orthorhombic Zr3N4 / DFT (LDA) / calculated electronic band gap: 1.03 eV; vs expt.: band gap = 1.8 eV (optical absorption)
hcp Ag, +2% (11-20) biaxial strain / HSEsol / calculated electronic band gap: 0.00 eV; vs expt.: unstrained Ag (phase not stated): band gap = 0 eV (a metal, no gap)
SrHOI [P63mc] / DD-r²SCANH / calculated electronic band gap: 5.95 eV
Ir3PtGa4 [P4/mmm] / HISS+SOC / calculated electronic band gap: 0.00 eV
TeO2 [C2], at 4.5 GPa / DD-r²SCANH / calculated electronic band gap: 4.23 eV; vs expt.: TeO2 (α, P41212) at ambient pressure: optical gap = 3.75 eV
HfNb2Mo3 [Cmmm], constrained to the TaNb2Mo3 lattice / LDA (VWN) / calculated electronic band gap: 0.00 eV
Be3ZnSe4 [P-43m], +1.5% (110) biaxial strain / hybrid DFT (HSE06) / calculated electronic band gap: 3.51 eV
Mg5S4Te [I-4m2] / HISS / calculated electronic band gap: 2.89 eV
TaZr2Se6 [P-3m1] / optB88-vdW / calculated electronic band gap: 0.00 eV
TiZr5C3 [R3], constrained to the TiTa5C3 lattice / hybrid DFT (HSE06) / calculated electronic band gap: 0.00 eV
WTiO4 [Imm2] / HSE12 / calculated electronic band gap: 0.00 eV
La6MnZnN2 [I4/mmm], +2.4% (110) biaxial strain / DFT (PBEsol) / calculated electronic band gap: 0.00 eV